{"formula": "Sr3GaN3", "sg": "P63/m", "xc": "PBE", "formation energy [eV per atom]": -0.62}
{"formula": "rock-salt NaBr", "sg": "Fm-3m", "xc": "PET-MAD-S 1.6 (machine-learned potential)", "formation energy [eV per atom]": -1.91, "experiment": "formation enthalpy -361 kJ/mol (compiled standard enthalpy)"}
{"formula": "BaGa₃Sn₂", "sg": "P-3m1", "xc": "r2SCAN", "formation energy [eV per atom]": -0.29}
{"formula": "Ge2Si", "sg": "C2/m", "xc": "PBEsol", "formation energy [eV per atom]": 0.01}
{"formula": "ordered Zn₀.₆Cd₀.₄S₀.₈Se₀.₂", "sg": "Cm", "xc": "r2SCAN", "formation energy [eV per atom]": -0.87}
{"formula": "CoTi", "sg": "Pm-3m", "xc": "RPBE", "remark": "doubtful: it includes the strain energy of another functional's geometry", "formation energy [eV per atom]": -0.32, "experiment": "formation enthalpy -82.6 kJ/mol (298 K, direct synthesis calorimetry)"}
{"formula": "In₂AlPAs₂", "sg": "Cm", "xc": "PBE+D3(BJ)", "remark": "doubtful: it includes the strain energy of another functional's geometry", "formation energy [eV per atom]": -0.27}
{"formula": "CSi₂N₄", "sg": "P2₁/m", "xc": "PBEsol", "formation energy [eV per atom]": -0.53}
{"formula": "ordered AlP₀.₅As₀.₅", "sg": "R-3m", "xc": "r2SCAN", "remark": "doubtful: it includes the strain energy of another functional's geometry", "formation energy [eV per atom]": -0.32}
{"formula": "Sc₂CuAg", "sg": "Fm-3m", "xc": "PET-OMat-S (machine-learned potential)", "formation energy [eV per atom]": -0.26}
{"formula": "strontiofluorite (strontium fluoride)", "xc": "LDA", "remark": "doubtful: it includes the strain energy of another functional's geometry", "formation energy [eV per atom]": -4.20, "experiment": "formation enthalpy -1215 kJ/mol (298 K)"}
{"formula": "Ir₄Pt₂NiPdSi₈", "sg": "Cm", "xc": "PBE", "remark": "doubtful: it includes the strain energy of another functional's geometry", "formation energy [eV per atom]": -0.65}
{"formula": "BN", "sg": "Fmm2", "xc": "rev-vdW-DF2", "formation energy [eV per atom]": -1.35, "experiment": "BN (phase not stated): formation enthalpy -60.7 kcal/mol (powder, 298 K, combustion calorimetry)"}
{"formula": "alpha-quartz germanium oxide", "xc": "PBE+D3(BJ)", "remark": "doubtful: it includes the strain energy of another functional's geometry", "formation energy [eV per atom]": -1.64, "experiment": "formation enthalpy -551 kJ/mol (hexagonal, 298 K)"}
{"formula": "VPBr", "sg": "P3m1", "case": "nanosheet, 1L", "xc": "MACE-MPA-0 (machine-learned potential)", "remark": "doubtful: it includes the strain energy of another functional's geometry", "formation energy [eV per atom]": -0.48}
{"formula": "Sn₄PbS₃Te₂", "sg": "R3m", "xc": "PET-OMAD-S (machine-learned potential)", "formation energy [eV per atom]": -0.40}